{"compound": "zinc blende ZnS", "method": "DFT (PBEsol)", "vL (polycrystal) [km/s]": 5.455, "isotropic aggregate VS [km/s]": 2.865, "Debye characteristic temperature from elastic data [K]": 356.0, "expt.": "longitudinal speed of sound = 5.38 km/s (sphalerite, isotropic polycrystalline average), transverse speed of sound = 2.776 km/s (295 K, Voigt-Reuss-Hill average of measured elastic constants), Debye temperature = 339 K (calorimetric, low-temperature heat capacity)"}
{"compound": "IrAu intermetallic", "space_group": "Pm-3m", "method": "DFT (PBEsol)", "remark": "doubtful: the cell is unstable against strain in DFT", "elastic stiffness constant C11 [GPa]": 189.4, "elastic stiffness constant C12 [GPa]": 301.3, "elastic stiffness constant C44 [GPa]": 158.4}
{"compound": "ordered In₀.₅Al₀.₅P", "space_group": "R-3m", "system": "lattice parameters set to InGaP₂ values", "method": "DFT (PBEsol)", "ρ(300 K) [micro-ohm cm]": 51.3}
{"compound": "Pt2In3", "space_group": "P-3m1", "method": "DFT (PBEsol)", "ρ(300 K) [micro-ohm cm]": 9.9}
{"compound": "W₂CSi", "space_group": "P-6m2", "method": "PET-MAD-S 1.6 (machine-learned potential)", "min. optical phonon freq. at Γ (imag. as negative) [1/cm]": 139.7}
{"compound": "Ti2CN", "space_group": "R-3m", "method": "DFT (PBEsol)", "ρ(300 K) [micro-ohm cm]": 12.1}
{"compound": "MgBe₂N₂ (magnesium beryllium nitride)", "space_group": "P-3m1", "system": "uniaxially strained by +1% along [0001]", "method": "PET-MAD-S 1.6 (machine-learned potential)", "orientation-averaged phonon thermal conductivity at room temperature [W m-1 K-1]": 33.53, "300 K lattice thermal conductivity (LTC) transverse to the c axis [W m-1 K-1]": 38.69, "lattice thermal conductivity parallel to c (300 K) [W m-1 K-1]": 23.22, "average lattice thermal conductivity of the isotopically pure crystal at room temperature [W m-1 K-1]": 35.16}
{"compound": "K3BrO", "space_group": "Pm-3m", "method": "DFT (PBE)", "hole effective mass mh* harmonically averaged over directions [mₑ]": 1.274}